At the SevenNet-l3i5 (machine-learned potential) level, KBiNb2O6 (Amm2) shows a mean atomic volume of 13.8 Å^3/atom.
At the GGA-PBE level, ilmenite-type lithium tantalate shows a hole effective mass (harmonic mean over directions) of 1.743 m₀.
At the r²SCAN level, TiCu (#187) shows a mean atomic volume of 14.2 Å^3/atom. As measured, TiCu (P4/mmm) has a volume of 14.08 Å³/atom (diffraction).
At the GGA-PBE level, CuNi3In2 (#187) (-1% isotropic strain within the (0001) plane) shows an average DOS within approximately ±0.2 eV of the Fermi level of 0.517 states/eV per atom.